Crystal	Symmetry	Case	Method	Remark	Result	experimental value
olivine-type InLiO4Si	-	-	the Bethe-Salpeter equation (on r2SCAN's bands)	-	total oscillator strength per unit volume of the lowest-energy bright exciton 0.59 per nm³; exciton singlet–triplet splitting 85.9 meV; f_osc (first bright exciton, optimal polarization) 1.8 per nm³; BSE binding energy of the lowest singlet exciton 0.563 eV; energy of the first bright exciton relative to the lowest singlet exciton 309 meV; energy spacing from the lowest singlet exciton (S_1) to the first nondark one 309 meV	-
trirutile-type Al2O6Te	-	-	r2SCAN+rVV10	-	ΔH_f -2.5 eV/atom	-
I2O4RbSb3	P1	-	r2SCAN, static, by perturbation theory	-	powder d_eff in the static limit 9.40 pm/V; directional maximum of static d_SHG for like polarizations 12.94 pm/V	-
K6O5Zn2	I-42m	-	r²SCAN	-	mass density 3.02 g/cc; E_hull (compound itself excluded from the hull) 111 meV/atom; cohesive energy E_c 3.02 eV/atom	-
Li2Te	F-43m	-	HSE	-	theoretical minimum direct band gap 4.00 eV; mass density 3.77 g/cc; E_hull (compound itself excluded from the hull) 150 meV/atom	Li2Te (fluorite, Fm-3m): density 3.39 g/cm³ (X-ray)
CuF6LiTm	P312	-	r²SCAN	4f moments left out; the magnetic order is undecided	net spin moment 0.1 μB/atom	-
CsGa2In3Te8	C2/m	temperature: 300	r2SCAN+rVV10	-	lattice thermal conductivity along the most conductive direction at 300 K (BTE, r2SCAN) 1.26 W/(m K); minimum principal component of κ_ph(300 K) from the BTE at the r²SCAN level 0.27 W/(m K); max/min LTC anisotropy at 300 K (DFT-r2SCAN + BTE) 4.64; Tr(κ_L)/3 of the isotopically pure material at 300 K (BTE, r2SCAN functional) 0.66 W/(m K); average frequency-normalised phonon broadening at 300 K from r2SCAN including dispersion interactions 4.4 %; off-diagonal share of the phonon thermal conductivity at 300 K (r2SCAN including dispersion interactions) 20 %	-
LiTe2Zr	P63/mmc	-	r²SCAN	-	largest atom-resolved magnetic moment 0.51 μ_B; magnetisation μ_0M 0.11 T; Fermi-level spin polarization magnitude 38 %; energy by which FM order is favored over the best competing order 0.0 meV per magnetic atom	-
Li2PdH2	I4/mmm	-	r²SCAN	-	mass density 4.15 g/cc; E_hull (compound itself excluded from the hull) -26 meV/atom; cohesive energy E_c 2.85 eV/atom; Fermi-level density of states 0.07 per eV per atom	-
AgNa2Sn	F-43m	-	isotropic Eliashberg theory in PBEsol	-	superconducting transition temperature from isotropic Eliashberg theory 0.2 K	-
Cu2GeS3	Cmc21	-	r2SCAN with independent particles and HSE06's gap	-	maximum theoretical power conversion efficiency (PCE) of a solar absorber layer 50 nm thick 18.9 %	-
grumiplucite (Bi2HgS4)	-	-	r2SCAN+rVV10	-	ΔH_f -0.4 eV/atom	-
Ba2Pd4SSb2	P-3m1	wavelength: 633, thickness: 10	GGA-PBEsol	-	C* value in CIELAB colour space 12; solar absorption efficiency of a flat surface 50 %; visible light transmission (VLT) at 10 nm film thickness 52 %; width of the energy window where the principal components of Re ε differ in sign 0.11 eV; difference in %R between polarizations (λ = 633 nm) 10 points; mean absorption cross section per unit volume of a small sphere in water at wavelengths from 400 to 700 nm 25.3 μm² per μm³	-
AuI3Rb	C2/m	-	an independent-particle absorption spectrum (r2SCAN+rVV10, shifted to HSE06's gap)	on HSE06's gap	Δn at 589 nm 0.984; optical constant n at 589 nm 1.44	-
RaBa3Ta2O9	P63/m	-	HSE	-	theoretical energy gap 5.6 eV	-
BaSn4Te5	I4/mmm	-	r²SCAN	-	net spin moment 0.0 μB/atom	-
Be13Th	Fm-3c	-	r²SCAN	-	V/N 10 Å^3/atom	volume 10.03 Å³/atom (diffraction)
CaH6Ta3	P-4m2	-	r²SCAN	-	V/N 10 Å^3/atom	-
Na5O5Ta	C2/c	-	r²SCAN	-	mass density 4.09 g/cc; E_hull (compound itself excluded from the hull) -1 meV/atom; cohesive energy E_c 4.71 eV/atom	-
BaLi8Zn	P-6	-	GGA-PBEsol	-	V/N 24 Å^3/atom	-
Ag3I3P16	Pmn21	-	r²SCAN	-	largest principal effective mass of holes 22.83 m_0; VB1–VB2 splitting at the VBM 0.63 eV; smallest vertical gap to the next band up among states near the conduction band edge 0.25 eV; smallest energy separation to the next band among states near the valence band maximum 0.05 eV; abs(E_c↑ − E_c↓) 0.00 eV; depth of the highest opposite-spin valence state below the valence band maximum 0.00 eV	-
MgO10P2Ti2	P21/c	gap: G0W0	the Bethe-Salpeter equation (on r2SCAN's bands)	-	BSE binding energy of the lowest singlet exciton 1.775 eV; energy of the first bright exciton relative to the lowest singlet exciton 667 meV; energy spacing from the lowest singlet exciton (S_1) to the first nondark one 0.000 meV; total oscillator strength per unit volume of the lowest-energy bright exciton 0.26 per nm³; f_osc (first bright exciton, optimal polarization) 0.8 per nm³; exciton singlet–triplet splitting 163.4 meV	-
Ag3Ba4	I-43d	-	r2SCAN+rVV10	-	mass density 5.42 g/cc; E_hull (compound itself excluded from the hull) 39 meV/atom; cohesive energy E_c 2.80 eV/atom; Fermi-level density of states 1.01 per eV per atom	-
Ca2O8Ti3	P2/m	-	r²SCAN	-	net spin moment 0.0 μB/atom	-
Ba3Cl2O5W	Imm2	-	r2SCAN+rVV10	-	ε(0) 12	-
Zn5Zr2Se4Cl10	P2	-	a calculation of effective masses (r2SCAN on HSE06+D3's structure, without spin-orbit coupling)	-	VB1–VB2 splitting at the VBM 0.11 eV; smallest vertical gap to the next band up among states near the conduction band edge 0.00 eV; smallest energy separation to the next band among states near the valence band maximum 0.04 eV; abs(E_c↑ − E_c↓) 0.00 eV; depth of the highest opposite-spin valence state below the valence band maximum 0.00 eV	-
AgBi2Na2	Amm2	-	r²SCAN	-	ΔH_f -0.3 eV/atom	-
PbSrTl2	P4/mmm	-	GGA-PBEsol	-	ΔH_f -0.3 eV/atom	-
PdTe2	Pa-3	no spin	r²SCAN	-	ΔH_f -0.3 eV/atom	PdTe2 (P-3m1): formation enthalpy -75.75 kJ/mol, or -0.2617 eV/atom (298.15 K, solution calorimetry)
rhombohedral LaGaO3	R-3c	-	a calculation of effective masses (r2SCAN on HSE06's structure, without spin-orbit coupling)	-	r²SCAN mean hole effective mass m_h* 1.51 m_0; electron density-of-states effective mass 0.52 m_0; minimum directional electron effective mass 0.39 m_0; largest principal value of the conduction-band effective mass tensor 0.60 m_0; splitting between the lowest and next conduction bands at the conduction band minimum 0.56 eV; density of states effective mass of holes m_dh 7.41 m_0	-
gamma-O2Te	-	-	r²SCAN	-	ΔH_f -1.1 eV/atom	O2Te (P41212): formation enthalpy -322.6 kJ/mol (298 K)
Ba3CaMoO7	P21/m	-	r2SCAN with independent particles and HSE06's gap, at long wavelengths	-	static birefringence Δn (IPA) 0.026; independent-particle refractive index in the long-wavelength limit 2.10	-